First-principles data

r2SCAN+SOC predicts that La substituting for Ti (site 2 of 2) in TiAl3 (I4/mmm) (12.5% La) has a N(E) within ~0.4 eV of E_F of 0.367 states/eV per atom. revTPSS gives neutral antisite aluminum on the hafnium sublattice (site 1 of 2) in hexagonal Al1 C2 Hf4 Te1 (P-6m2) (32-atom supercell) a N(E) within ~0.4 eV of E_F of 0.295 states/eV per atom. r2SCAN gives tellurium incorporated on the scandium sublattice in delafossite ScCuO2 (R-3m) (1 in every 7 substituted) a lattice parameter a of 3.276 angstrom, a c-axis lattice parameter of 17.02 angstrom, an average nearest-neighbor distance at the 6-coordinate dopant site of 2.373 angstrom and a ΔV/V (per-atom volumes) of 3.743 %. PET-MAD-S 1.6 (machine-learned potential) predicts that a neutral vacant sulfur site (next to 2 Cd and 2 Zn) in orthorhombic Cd3 S4 Zn1 (Amm2) (relative to the pure elements, supercell of 32 atoms) has a defect formation enthalpy ΔH_f of 3.37 eV. PET-OMat-S (machine-learned potential) predicts that triclinic As6 Be4 N1 Sb1 Si4 (P1) has a bulk modulus B of 77 GPa. SevenNet-0 (machine-learned potential) gives rhombohedral Ge1 Hf1 O3 (R3m) a Hill shear modulus of 44.68 GPa, a Hill Young's modulus E_H of 118.0 GPa, an elastic stiffness coefficient c11 of 203.8 GPa, an elastic stiffness coefficient c12 of 106.3 GPa, an elastic stiffness coefficient c13 of 67.49 GPa and an elastic stiffness coefficient c33 of 134.9 GPa. r2SCAN+D3(BJ)+SOC predicts that monoclinic C1 Ge2 Si5(010) (Cm) (thickness t = 3.7 Å) (remark: doubtful: it includes the strain energy of another functional's geometry) has a surface energy γ of 1.10 J/m2. r2SCAN predicts that orthorhombic Ca1 Cu2 O3 (Pmmn) has a lattice parameter a of 4.074 angstrom, a length of lattice vector b of 10.12 angstrom and a c-axis lattice parameter of 3.549 angstrom. As measured, it has a = 9.949 Å (orthorhombic buckled two-leg ladder, 10 K, Pmmn setting, neutron powder diffraction, on the paper's own axes). PBEsol predicts that cubic Fe1 Pd1 Rh1 Zn1 (F-43m) has a bulk modulus B of 198 GPa. BEEF-vdW predicts that monoclinic Co2 Fe3 Ni7(001) (C2) (thickness t = 6.0 Å) has a N(E) within ~0.2 eV of E_F of 1.095 states/eV per atom and a highest spin magnetic moment among all atomic sites of 2.886 μ_B. SOGGA gives indium incorporated on the calcium sublattice in orthorhombic Ca1 O5 V2 (Pmmn) (1 in every 4 substituted) (remark: doubtful) a total spin magnetic moment of the cell of 0.012 μ_B and a highest spin magnetic moment among all atomic sites of 0.883 μ_B. r2SCAN+D3(BJ)-ATM gives cubic Ca2 H6 Ru1(111) (Fm-3m) (thickness t = 4.1 Å) an E_vac − E_CBM of 0.86 eV. r2SCANh gives antimony incorporated on the arsenic sublattice (8-fold site) in tetragonal As5 Nb4 Rh5 (I-4) (1 in every 15 substituted) a theoretical max. energy gap near E_F of 1.554 eV and a theoretical energy gap between occupied and unoccupied states of 1.554 eV. PBEsol gives a thin (010)-oriented layer of Ir1 Mn2 (~7 Å thick, outermost Ir replaced by Ru) (remark: doubtful) a magnetization M of 1.09 μ_B/atom. HSE06 gives orthorhombic Cu1 Ga3 Ir4 (Fmmm) a N(E) within ~0.4 eV of E_F of 0.219 states/eV per atom. HSE06 predicts that tetragonal Au2 In1 Zn2(101) (I4/mmm) (thickness t = 10.7 Å) (remark: doubtful: it includes the strain energy of another functional's geometry) has a surface energy γ of 0.77 J/m2. vdW-DF-cx predicts that Sr4Se3 (C2/m) has a N(E) within ~0.4 eV of E_F of 0.275 states/eV per atom. PBEsol gives monoclinic Ru2 Si1(100) (C2/m) (thickness t = 19.4 Å) an E_vac − E_F of 4.24 eV. PET-OMat-S (machine-learned potential) gives a neutral vacant niobium site (site 1 of 4) in cubic Nb15 Ti1 (Pm-3m) (32-atom simulation cell, Ti-rich chemical potentials) a defect formation enthalpy ΔH_f of 2.46 eV. r2SCAN predicts that a neutral Mn vacancy (4-fold site) in Mn4SnO8 (C2/m) (26-atom cell, from the pure elements) (remark: not the ground state) has a defect formation enthalpy ΔH_f of 5.95 eV. OFR2 gives a neutral vacant tungsten site (site 2 of 3) in tetragonal Mo3 W5 (P4/mmm) (32-atom simulation cell, Mo-rich chemical potentials) (remark: doubtful: it includes the strain energy of another functional's geometry) a defect formation enthalpy ΔH_f of 3.44 eV. r2SCAN50 gives neutral antisite calcium on the zirconium sublattice in orthorhombic Ca1 F6 Zr1 (Cmme) (32-atom supercell) (remark: doubtful: the cell's symmetry or starting geometry may have kept it from a lower structure) a theoretical max. energy gap near E_F of 8.093 eV, a theoretical energy gap between occupied and unoccupied states of 2.564 eV and a highest spin magnetic moment among all atomic sites of 0.491 μ_B. B3LYP predicts that Cu4In4Se7S (Imm2) has a median optical excitation energy of 5.368 eV. LDA predicts that orthorhombic Al1 In2 N1 P2(010) (Imm2) (thickness t = 9.8 Å) has a theoretical bandgap of 0.00 eV.